{"compound": "ZrSn3Se8 (zirconium tin selenide)", "space_group": "P-3m1, no. 164", "method": "LAK", "remark": "doubtful: it includes the strain energy of another functional's geometry", "formation energy [eV per atom]": -0.55}
{"compound": "W3S4Se2", "space_group": "Cm, no. 8", "system": "2D sheet, 1 layer", "method": "HSE06@PBE", "calculated band gap [eV]": 2.40}
{"compound": "alpha-ZrSi", "method": "GGA-PBEsol", "lattice constant a [Å]": 6.949, "lattice constant b [Å]": 3.774, "lattice constant c [Å]": 5.280, "density [g/cm³]": 5.723, "mean distance to the nearest neighbour [Å]": 2.589, "shortest distance between two atoms [Å]": 2.458, "experiment": "a = 6.993, b = 3.784, c = 5.3 Å (powder, Debye-Scherrer XRD, on the paper's own axes), density = 5.56 g/cm³ (B27 orthorhombic)"}
{"compound": "Hf3Ti2MoN6 (hafnium titanium molybdenum nitride)", "space_group": "Pm, no. 6", "method": "GGA-PBEsol", "formation energy [eV per atom]": -1.70}
{"compound": "SnGe2SiO8", "space_group": "P2", "method": "GGA-PBE", "volume [Å³ per atom]": 10.0}
{"compound": "t-HfO2", "system": "(100) slab, 8.9 Å film", "method": "PET-OMAD-S+D3(BJ) (machine-learned potential)", "surface energy [J/m²]": 2.09}
{"compound": "LaSi2NbO8", "space_group": "I-4m2, no. 119", "method": "SCAN", "remark": "doubtful: it includes the strain energy of another functional's geometry", "formation energy [eV per atom]": -3.10}
{"compound": "D022 Al3Ta", "system": "neutral V_Ta defect, 36-atom cell, Ta-rich", "method": "PET-OMat-S (machine-learned potential)", "formation energy [eV]": 1.94}
{"compound": "ordered Zr0.5Ti0.5O", "space_group": "P321, no. 150", "method": "MACE-MPA-0 (machine-learned potential)", "highest zone-centre vibration of the computed cell [cm⁻¹]": 541.2, "energy of mixing from TiO and ZrO in the P-62m structure [meV/atom]": 28.98}
{"compound": "InSc2N3 (indium scandium nitride)", "system": "slab cut parallel to the (10-10) plane, about 11 Å thick ({211} on the underlying cubic axes), with As for the outermost N", "method": "GGA-PBE", "mean distance to the nearest neighbour [Å]": 2.237, "height between the outermost atoms [Å]": 12.06, "distance from a replaced site to the nearest atom of the rest of the film [Å]": 2.661}
{"compound": "α-Si3N4", "system": "C_N defect (site 4 of 4), 1 in 16", "method": "GGA-PBEsol", "calculated widest gap near the Fermi level [eV]": 3.182, "calculated gap between filled and empty levels [eV]": 0.958, "experiment": "undoped Si3N4 (P31c): optical gap = 5.6 eV (powder, diffuse reflectance edge)"}
{"compound": "TaNbW5Mo", "space_group": "R3m", "method": "GGA-PBEsol", "density of states within about 0.4 eV of the Fermi level [states/eV per atom]": 0.444}